1:2 ordered perovskite barium magnesium tantalate by RPBE => mean atomic volume 14.4 Å³ per atom [lab value: volume = 13.65 Å³/atom (diffraction)]
TlSe-type thallium indium ditelluride by vdW-DF-cx => mean atomic volume 31.7 Å³ per atom [lab value: volume = 32.28 Å³/atom (diffraction)]
La2MgTiO6 in P21/c by PBE0 => mean atomic volume 12.2 Å³ per atom [lab value: volume = 12.10 Å³/atom (diffraction)]
tetragonal Ba₂Cu₃O₄Cl₂ in I4/mmm, no. 139 by MS2 => mean atomic volume 19.4 Å³ per atom [lab value: volume = 19.10 Å³/atom (diffraction)]
Tm2S3 in Ia-3 by LDA => mean atomic volume 22.9 Å³ per atom [lab value: volume = 24.35 Å³/atom (diffraction)]
orthorhombic CsGdZnTe₃ in Cmcm, no. 63 by HSE06+D3 => mean atomic volume 34.1 Å³ per atom [lab value: volume = 35.98 Å³/atom (153 K, diffraction)]
B2 IrAl in Pm3̄m, no. 221 by HSE06+D3 => mean atomic volume 12.8 Å³ per atom
V2GeC in P63/mmc by r2SCAN+rVV10 => mean atomic volume 11.6 Å³ per atom
Os2Si3 in Pbcn by MACE-MPA-0 (a learned potential that was trained on PBE), at its own relaxed structure and not DFT's => mean atomic volume 14.1 Å³ per atom [lab value: volume = 13.74 Å³/atom (diffraction)]
alpha-ZrCr₂ by HSE06 => mean atomic volume 18.1 Å³ per atom [lab value: volume = 15.65 Å³/atom (diffraction)]
monoclinic LiYbW₂O₈ in P2/c, no. 13 by LDA => mean atomic volume 11.4 Å³ per atom [lab value: volume = 11.82 Å³/atom (diffraction)]
BaMn2P2 in I4/mmm by PBE0 => mean atomic volume 22.1 Å³ per atom [lab value: volume = 21.29 Å³/atom (diffraction)]
perovskite YTiO3 in Pnma by vdW-DF-cx => mean atomic volume 11.3 Å³ per atom [lab value: volume = 11.55 Å³/atom (293 K, diffraction)]
tetragonal OsO₂ (osmium dioxide) in P4₂/mnm, no. 136 by rVV10 => mean atomic volume 11.1 Å³ per atom [lab value: volume = 10.75 Å³/atom (diffraction)]
monoclinic CsBiGeS₄ in P2₁/c, no. 14 by revPBE+D3 => mean atomic volume 27.9 Å³ per atom [lab value: volume = 28.72 Å³/atom (153 K, diffraction)]
orthorhombic CsPbBr3 in Pnma by revTPSS => mean atomic volume 41.1 Å³ per atom [lab value: volume = 39.83 Å³/atom (diffraction)]
B2 cesium chloride by PBEsol, at 300 K with vibrations, on the crystal relaxed again in that => mean atomic volume 35.3 Å³ per atom [lab value: volume = 34.84 Å³/atom (diffraction)]
inyoite (CaB₃O₃(OH)₅·4H₂O) by PBEsol => mean atomic volume 8.0 Å³ per atom
orthorhombic MgNb₂O₆ (magnesium niobate) in Pbcn, no. 60 by LDA => mean atomic volume 10.9 Å³ per atom [lab value: volume = 11.31 Å³/atom (diffraction)]
Heusler Ni₂NbGa by revPBE+D3 => mean atomic volume 12.8 Å³ per atom
fcc calcium in Fm3̄m, no. 225 by revPBE => mean atomic volume 43.9 Å³ per atom [lab value: volume = 43.34 Å³/atom (diffraction)]
orthopyroxene-type manganese metagermanate by revPBE+D3 (remark: D3 may have made this false) => mean atomic volume 12.3 Å³ per atom [lab value: volume = 12.20 Å³/atom (diffraction)]
tetragonal CsAg₅Te₃ in P4₂/mnm, no. 136 by PBE+D3 => mean atomic volume 26.4 Å³ per atom [lab value: volume = 27.51 Å³/atom (diffraction)]
rock-salt LaSb in Fm-3m by r2SCAN+D3 => mean atomic volume 34.8 Å³ per atom [lab value: volume = 34.17 Å³/atom (diffraction)]